Task: estimate the r²SCAN+rVV10 result for the Li3SnGe2(010) surface in #63.
Answer: E_surf 0.47 J m-2

Q: What does r²SCANh give for CaZnTi2O6 in #105?
A: The volume is 10.4 Å^3/atom.

Task: estimate the DFT-r2SCAN result for Al3BC in #194.
Answer: rigidity modulus 141 GPa and Young modulus 324 GPa

Task: estimate the DFT-r2SCAN result for Mn5Fe3Si16 in P4/mmm (wavelength: 633, thickness: 10).
Answer: smallest principal value of ħω_p 2.37 eV, ratio of the second-largest to the largest principal plasma energy 0.81, R(633 nm) 42 %, quasi-static Q_LSPR (−ε_1/ε_2) at 633 nm 0.00, L* value 71 and CIELAB a* -1

Task: estimate the r²SCAN+rVV10 result for Nb5AlSb2 in #140.
Answer: incompressibility 175 GPa

Q: What does DFT-r2SCAN give for SrMg2Sb2 in #164?
A: The volume is 30.4 Å^3/atom.
When it is measured, the volume is 29.96 Å³/atom (diffraction).

Task: estimate the Boltzmann equation in r²SCAN result for La2MgGeO6 in #148.
Answer: fractional contribution of intermode tunnelling to κ_ph at T = 300 K from the phonon Boltzmann equation in r2SCAN 12.93 %, κ_L,max/κ_L,min (r2SCAN, 300 K) 1.4, lowest directional κ_L at 300 K (r2SCAN) 2.63 W m-1 K-1, average frequency-normalised phonon broadening at 300 K at the r2SCAN level 2.9 % and directionally averaged lattice thermal conductivity κ_L at 300 K from the r2SCAN phonon BTE 2.98 W m-1 K-1

Q: What does Boltzmann equation in r²SCAN give for SiBAs in Imm2 (temperature: 300, grain: 20)?
A: The directionally averaged lattice thermal conductivity κ_L at 300 K from the r2SCAN phonon BTE is 127.39 W m-1 K-1, the κ_lat along the lowest-conductivity axis (T = 300 K, BTE, r²SCAN) is 113.80 W m-1 K-1, the ratio of largest to smallest principal lattice thermal conductivity at 300 K from the phonon Boltzmann equation at the r²SCAN level is 1.34, the mean phonon Γ/ω at 300 K (r2SCAN BTE) is 0.20 %, the fractional contribution of intermode tunnelling to κ_ph at T = 300 K from the phonon Boltzmann equation in r2SCAN is 0.00 % and the mean phonon thermal conductivity κ_ph at 300 K and 20 nm grain size calculated with the r2SCAN functional is 11.3 W m-1 K-1.

Task: estimate the r²SCANh result for Sr6PbFe4O10Br4Cl2 in #115.
Answer: total magnetic moment per atom 0.00 μ_B/atom

Q: What does DFT-r2SCAN give for the MgPtO3(0001) surface in #148?
A: The VBM depth below vacuum is 5.86 eV.

Task: estimate the DFT-r2SCAN result for ScNbC2 in #194.
Answer: volume 11.8 Å^3/atom

Q: What does AMSET, without screening, in r²SCAN with spin-orbit coupling give for TlCuHfSe3 in Cmcm (temperature: 600, carriers: electrons, doping: 19)?
A: The electron mobility at 600 K (AMSET) is 7 cm²/(V s), the thermoelectric power from AMSET for 10¹⁹ electrons/cm³ at 600 K is -495 μV K⁻¹ and the AMSET power factor at 600 K and optimal electron doping is 16.2 μW/(cm K²).